Calculations on the (012) surface of BaLaCuS₃ [Pnma] with r²SCAN yield a surface energy of 0.6 J/m2. Calculations on Hf₃V₂N₆ [R-3m] with PBEsol yield a net magnetic moment of 0.0 μB/atom. Calculations on the (100) surface of Fe₅GeSi₂ [Cmcm] with r²SCAN yield a surface energy of 1.8 J/m2. With r²SCAN, we obtain for the (11-20) surface of Zn₂GeO₄ [R-3] (on: cation) (remark: with the H2O and NH3 split) an adsorption energy of H2O on a metal or metalloid ion less that of NH3 of -0.03 eV. With r²SCAN, we obtain for the (10-1) surface of Nb₂Se₃ [P2₁/m] a surface energy of 0.1 J/m2. Calculations on Fe₉Al [P4/nmm] with r²SCAN (remark: the magnetic order is undecided) yield a largest atomic moment of 2.82 μB, a magnetisation of 0.00 T, a size of the spin polarisation at Fermi level of 0.00 % and a lead of parallel spins over the best other order of -1 meV per magnetic atom. With r²SCAN+rVV10, we obtain for Cs₂Ti₉Pb₅Bi₆ [Fmmm] a formation energy of -0.3 eV/atom. Calculations on Na₂YScTe₄ [P-3m1] with r²SCAN+rVV10 yield a volume of 30 Å³/atom. With r²SCAN, we obtain for the (101) surface of Sr5NiPd2Zn2 [Pnma] (another cut, no spin) a work function of 2.5 eV. With HSE06, we obtain for SrMnSiO₅ [P-1] a theoretical band gap of 2.9 eV. With r²SCAN, we obtain for TiSi₁₇N₂₄ [Pm] a formation energy of -1.3 eV/atom. Calculations on BaAg₄PbGe₂S₈ [C2] with r²SCAN yield a volume of 23 Å³/atom. With PBEsol, we obtain for Ni₂PtGa₃ [Cmmm] a bulk modulus of 152 GPa. With r²SCAN, we obtain for CsAlTiO₄ [Pna2₁] a shear modulus of 21 GPa and a Young's modulus of 52 GPa. With DD-RSH-CAM with spin-orbit coupling, we obtain for ScIn₃Se₆ [R3] a theoretical band gap of 1.4 eV. Calculations on NiAs-type CoSb with r²SCAN yield a density of 8.96 g/cm³, an energy above competing phases of 68 meV/atom and a states at Fermi level of 0.49 per eV per atom. Measurements on it find a density of 8.8 g/cm³. Calculations on Li₃PSe₄ [Pmn2₁] with r²SCAN yield a formation energy of -0.9 eV/atom. With r²SCAN, we obtain for orthorhombic NdCoO₃ [Pnma] (remark: 4f moments left out) a net magnetic moment of 0.0 μB/atom. Calculations on the (103) surface of Ru3Nb5O16 [P-421m] with r²SCAN yield a surface energy of 1.5 J/m2. Calculations on alpha-SnO with r²SCAN+rVV10 (remark: the crystal is unstable) yield an energy to give off O2 of 5.70 eV per molecule. With r²SCAN, we obtain for Sr₅CdIr₄O₁₈ [C2] a largest atomic moment of 0.94 μB, a magnetisation of 0.00 T and a lead of parallel spins over the best other order of -120 meV per magnetic atom. Calculations on CF [P6₃mc] with r²SCAN+rVV10, averaged at 300 K yield a mean hole mass of 1.07 mₑ. Calculations on TiSeS [Imma] with r²SCAN yield a shear modulus of 30 GPa and a Young's modulus of 75 GPa. Calculations on interstitial Li (Liᵢ) in ζ-V₂O₅ with r²SCAN yield a volume that one added Li atom takes up of -3.5 Å³ and a change of the cell's net moment with one Li atom added of 0.86 μB. Calculations on SiC [Pbca] with r²SCAN yield a shear modulus of 163 GPa and a Young's modulus of 389 GPa. Experiment gives SiC (phase not stated) a shear modulus of 186 GPa. Experiment gives SiC (α, P63mc) a Young's modulus of 390 GPa (ceramic, sintered). Calculations on the (110) surface of HfAu [P4/nmm] with PBEsol yield a work function of 4.5 eV. With an estimate of Ce³⁺'s light (PBEsol ΔSCF and a learned potential's force constants), we obtain for Sr₃YScO₆ [R-3c] an estimated Stokes shift of Ce³⁺ of 0.20 eV and an estimated width of each of Ce³⁺'s two emission bands at 300 K of 189 meV. With r²SCAN, we obtain for Cu₂ZnGeO₄ [P2/c] a theoretical band gap of 1.0 eV. With r²SCAN+rVV10, we obtain for interstitial H in Ta4SbAs3 [Pmm2] a change of the cell's net moment with one H atom added of 0.00 μB. Calculations on Ga₄Al₂O₉ [C2/m] with HSE06 yield a volume of 10 Å³/atom. With r²SCAN, we obtain for the (310) surface of GaSbO₄ [I4₁md] a surface energy of 1.5 J/m2. Calculations on Ti₃AgAu₂Al₃ [Cmcm] with r²SCAN (remark: the magnetic order is undecided) yield a largest atomic moment of 0.81 μB, a magnetisation of 0.00 T, a size of the spin polarisation at Fermi level of 0.00 % and a lead of parallel spins over the best other order of -12.6 meV per magnetic atom.